orthorhombic BaSrZrTiO6 (Pmm2) | PBEsol (remark: doubtful: the cell and its end members may not have kept one structure) | energy of mixing ΔE_mix (reference states: Ba2ZrTiO6 and Sr2ZrTiO6, both in space group P4mm): 3.637 meV/atom
zinc-blende CdTe, (1 1 0) facet, 4.7 Å film | PBE | computed Eg: 1.93 eV; vs experiment: bulk CdTe (F-43m): band gap = 1.51 eV (single crystal, 300 K, optical absorption)
trigonal MgZnSSe (P3m1), (11-20) facet, 12.1 Å film | LDA (remark: doubtful: it includes the strain energy of another functional's geometry) | γ_surf: 0.44 J/m2
rhombohedral ScInO3 (R32), point defect Hg_In, 1 in 8 | PBE | substitution energy: 4.65 eV
monoclinic Hf2Si3C5 (Cm), vanadium incorporated on the Hf sublattice (site 1 of 2), 1 in 6 | LAK (remark: doubtful: it includes the strain energy of another functional's geometry) | substitution energy: 0.58 eV
tetragonal Ta4SeS (P4mm), two-dimensional crystal, 1 layer | PBE+D3(BJ) | mean distance to the closest neighbouring atom: 2.660 Å | separation of the outermost nuclei along the surface normal: 7.099 Å | a: 3.332 Å
monoclinic Mg4ZnO5 (C2/m), (1 0 0) facet, 4.3 Å film | PBEsol | E_vac − E_VBM: 4.38 eV
L12 PdAu3 (Pm-3m), (111) surface, 7.0 Å film | PET-MAD-S 1.6 (machine-learned potential) | γ_surf: 1.08 J/m2
orthorhombic ScGaAlN3 (Imm2) | HSEsol | computed direct band gap: 3.267 eV
In3GaSe4 (P21/m) | PBEsol+D3 | computed direct band gap: 0.309 eV
β-InSe, neutral point defect In_Se, 32-atom cell | PBE+D3(BJ) (remark: doubtful) | total magnetization of the cell: 0.343 μ_B | max. atomic spin moment ms: 0.044 μ_B
CoPtAgAl (F-43m), (110) surface, 6.4 Å film | PBEsol | computed Eg: 0.00 eV
anatase-type ZrO2, (0 0 1) facet, 8.0 Å film | PBEsol | E_vac − E_VBM: 6.00 eV
cubic Si4GeC3 (P-43m), neutral point defect Si_Ge, 32-atom cell, from the pure elements | PBEsol | energy of formation: -0.27 eV
SiGe5C6 (P31m), (10-10) surface, 14.3 Å film | LDA | E_vac − E_VBM: 4.69 eV
orthorhombic Ca2SnO4 (Pbam), (0 1 0) facet, 9.7 Å film | PBE | electron affinity (EA): 2.37 eV